{"compound": "PtSSe", "space_group": "P-3m1, No. 164", "system": "two-dimensional crystal, 3-layer stack", "method": "LDA", "calculated Eg (direct) [eV]": 0.918}
{"compound": "AuSr₂Sb(110) slab", "space_group": "Fm-3m, No. 225", "system": "5.5 Å thick layer", "method": "HSE06", "calculated Eg (direct) [eV]": 1.082}
{"compound": "PbZnF₆(10-10) slab", "space_group": "R-3, No. 148", "system": "7.6 Å thick layer", "method": "r2SCAN", "calculated Eg (direct) [eV]": 0.979}
{"compound": "NbRbCl₆(11-20) slab", "space_group": "R-3, No. 148", "system": "4.7 Å thick layer", "method": "HSE06", "calculated Eg (direct) [eV]": 3.651}
{"compound": "ordered InP₀.₈Sb₀.₂(100) slab", "space_group": "Imm2, No. 44", "system": "8.5 Å thick layer", "method": "sX-LDA", "calculated Eg (direct) [eV]": 1.443}
{"compound": "TaInBaO₅", "system": "(110)-oriented film, thickness ≈ 11 Å, indices referred to the ordered cell, Ca substituted for the outermost Ba", "method": "HISS", "calculated Eg (direct) [eV]": 5.131}
{"compound": "CsMgI₃ (cesium magnesium triiodide)", "space_group": "P6₃/mmc, No. 194", "system": "(10-10) slab, 14.1 Å thick layer", "method": "sX-LDA", "calculated Eg (direct) [eV]": 3.907, "expt.": "bulk CsMgI3 (CsNiCl3 type, P63/mmc): band gap = 4.8 eV (approximate value)"}
{"compound": "ordered In₀.₅Al₀.₅As", "space_group": "P3m1, No. 156", "method": "rVV10", "calculated Eg (direct) [eV]": 0.457}
{"compound": "Li2Cu2TiS4", "space_group": "I-42m", "system": "(001) surface, 22.5 Å film", "method": "LDA", "calculated Eg (direct) [eV]": 1.823}
{"compound": "HgPb₂S₃(100) slab", "space_group": "C2/m, No. 12", "system": "18.0 Å thick layer", "method": "HSE06", "calculated Eg (direct) [eV]": 1.608}
{"compound": "scheelite-type barium tungsten oxide(001) slab", "system": "9.4 Å thick layer", "method": "HSE06@PBE", "calculated Eg (direct) [eV]": 6.335}
{"compound": "NaAgCdSe2", "space_group": "P3m1", "method": "r2SCAN", "calculated Eg (direct) [eV]": 0.279}
{"compound": "SnSeTe(010) slab", "space_group": "Pnma, No. 62", "system": "6.0 Å thick layer", "method": "HSE06", "calculated Eg (direct) [eV]": 1.331}
{"compound": "LaHS₂(010) slab", "space_group": "P2₁/m, No. 11", "system": "13.2 Å thick layer", "method": "BLYP", "calculated Eg (direct) [eV]": 2.803}
{"compound": "AsSeCl", "space_group": "P3m1, No. 156", "system": "two-dimensional crystal, 2-layer stack", "method": "HSE06+D3(BJ)", "calculated Eg (direct) [eV]": 1.407, "directionally averaged hole effective mass (harmonic mean) [m_0]": 0.753}
{"compound": "Ba3Se2Po", "space_group": "P-3m1", "system": "(10-10) surface, 16.4 Å film", "method": "r2SCAN", "calculated Eg (direct) [eV]": 1.656}
{"compound": "ordered GeS₀.₅Se₀.₅", "space_group": "P2₁/c, No. 14", "system": "two-dimensional crystal, 1 ML", "method": "HSE12", "calculated Eg (direct) [eV]": 2.215, "expt.": "bulk GeS0.5Se0.5 (alloy, Pnma): smallest direct gap = 1.38 eV (polarised absorption and photoreflectance)"}
{"compound": "In2PSb", "system": "(110) film, about 9 Å thick", "method": "HSE06", "calculated Eg (direct) [eV]": 1.680}
{"compound": "ordered Cd₀.₅Zn₀.₅S(100) slab", "space_group": "Pmn2₁, No. 31", "system": "3.9 Å thick layer", "method": "HSE06", "calculated Eg (direct) [eV]": 3.692}
{"compound": "InGa2TeSe2", "space_group": "Cm", "system": "sheet, 1 layer", "method": "HSE12s", "calculated Eg (direct) [eV]": 2.059, "directionally averaged hole effective mass (harmonic mean) [m_0]": 0.246}
{"compound": "In5P4As", "space_group": "R-3m", "system": "(11-20) surface, 3.9 Å film", "method": "HSE06", "remark": "doubtful", "calculated Eg (direct) [eV]": 0.339}
{"compound": "Pb3CdSeTe3", "space_group": "Amm2", "system": "(010) surface, 22.0 Å film", "method": "HISS", "remark": "doubtful: the cell's symmetry or starting geometry may have kept it from a lower structure", "calculated Eg (direct) [eV]": 1.205}
{"compound": "Zn₂HgSSe₂", "space_group": "I-4m2, No. 119", "method": "HSE06", "calculated Eg (direct) [eV]": 1.394}
{"compound": "HfCs₂Cl₄Br₂(110) slab", "space_group": "C2/m, No. 12", "system": "12.7 Å thick layer", "method": "HSE06", "calculated Eg (direct) [eV]": 5.102}